Q: What does r2SCAN give for Cu2MnHfS4 (space group I-42m)?
A: The computed band gap E_g is 1.60 eV.

Q: What does GW (G₀W₀@r2SCAN) give for ZnCdSeTe (space group P3m1)?
A: The computed band gap E_g is 1.84 eV.

Experimentally, Ar (Fm-3m) has a band gap of 14.2 eV (exciton series limit in absorption and reflection).
Task: estimate the B3LYP result for fcc Ar (space group Fm-3m).
Answer: computed band gap E_g 10.35 eV

Task: estimate the HSE06 result for Ag₇Ge (space group No. 225) (biaxially strained by -0.5% in the (001) plane).
Answer: computed band gap E_g 0.00 eV